Mg2Ir5SiB2 (P4/mbm) | DFT-PBE | formation energy -0.58 eV per atom
Co2ICl3 (C2) | r2SCAN+U+rVV10 | formation energy -0.80 eV per atom
Lu2HgF8 (Cm) | DFT-HSE06 | formation energy -3.44 eV per atom
YRuB2 (Pnma) | DFT-r2SCAN | formation energy -0.65 eV per atom
AlB2-type ScZn2 | DFT-PBE | formation energy -0.37 eV per atom
Pd2In (P6_3/mmc) | DFT-r2SCAN | formation energy -0.54 eV per atom [measured: Pd2In (Pnma): formation enthalpy = -181.2 kJ/mol (powder, 320 K, liquid-tin solution calorimetry)]
Sm2(OH)3F3 (P-6) | vdW-DF-cx | formation energy -2.81 eV per atom
HfSiTe (P4/nmm) | DFT-r2SCAN | formation energy -0.79 eV per atom
Ti2OF5 (I4/mmm) | DFT-r2SCAN | formation energy -3.61 eV per atom
CsLaTa2O7 (P4/mmm) | DFT-r2SCAN | formation energy -3.22 eV per atom
LuAlSi (Cmcm) | DFT-r2SCAN | formation energy -0.63 eV per atom
Li2CuO2 (Immm) | DFT-PBE | formation energy -1.39 eV per atom [measured: formation enthalpy = -778.2 kJ/mol, or -1.613 eV/atom (powder, 298 K, oxide melt drop solution calorimetry)]
CsAgF3 (Pm-3m) | DFT-r2SCAN | formation energy -2.08 eV per atom
CdTeO4 (I4_1md) | r2SCAN+rVV10 | formation energy -1.11 eV per atom
Tm3Lu4Ir2S2 (Imm2) | DFT-PBE | formation energy -1.10 eV per atom
AlOF (Cmcm) | HSE06+D3 | formation energy -3.36 eV per atom